Calculated properties

MgTaNbO₆ (space group No. 102) ((001) biaxial strain, ε = +0.75%) was studied in HSE06@PBE, where its calculated band gap equals 4.41 eV.
Within HSE06@PBE, Ge4SSe2Te (space group Pm) is found to have a calculated band gap of 0.89 eV.
Cs₂AgBiBr₆ double perovskite (-2.25% uniaxial deformation along [111], cell otherwise fixed) was studied in HSE06@PBE, where its calculated band gap equals 1.97 eV. Experiment gives unstrained Cs2AgBiBr6 (double perovskite, Fm-3m) a band gap of 1.95 eV.
Ag₆AlBi (space group No. 25) (uniaxial strain ε = +1.5% along [010]) was studied in r²SCAN, where its calculated band gap equals 0.00 eV.
YPtBi (space group F-43m) (+2% uniaxial strain along [111]) was studied in optB88-vdW, where its calculated band gap equals 0.00 eV.
Within GGA-PBE, VWN2 (space group Pmm2) (-1.6% uniaxial strain along [001]) is found to have a calculated band gap of 0.00 eV.
Within rSCAN, NbVO₅ (space group No. 8) ((001) biaxial strain, ε = -0.8%) is found to have a calculated band gap of 1.95 eV.
CeRu₂Si₂ (space group No. 139) ((100) biaxial strain, ε = -3%) was studied in rSCAN, where its calculated band gap equals 0.00 eV. Measurements on unstrained CeRu2Si2 (tetragonal, I4/mmm) find a band gap of 0 eV (a metal, no gap).
Within r²SCAN, Co₄NiGe (space group No. 187) (at p = 5 GPa) is found to have a calculated band gap of 0.00 eV.
Within GGA-PBE, BaCaTi₂O₆ (space group No. 99) is found to have a calculated band gap of 2.02 eV.
Mn₃SnC (space group No. 221) was studied in vdW-DF2, where its calculated band gap equals 0.00 eV. Measurements on it find a band gap of 0 eV (a metal, no gap).
Within GGA-PBE, CdHgZnSe₃ (space group No. 8) (using the CdHgZnS₃ cell parameters) is found to have a calculated band gap of 0.37 eV.
InGa3Te2Se2 (space group P3m1) (-0.8% biaxial strain in the (0001) plane) was studied in r²SCAN+D4, where its calculated band gap equals 0.80 eV.
Within GGA-PBE, RuPt₂Ni₂Si₄ (space group No. 156) is found to have a calculated band gap of 0.00 eV.
HfSiC₂ (space group No. 160) was studied in rSCAN, where its calculated band gap equals 1.56 eV.
CuGaO₂ (space group No. 156) (at p = 6 GPa) was studied in PBE+D3, where its calculated band gap equals 0.00 eV. As measured, CuGaO2 (phase not stated) at ambient pressure has an optical gap of 3.6 eV (direct absorption edge, at F and L points).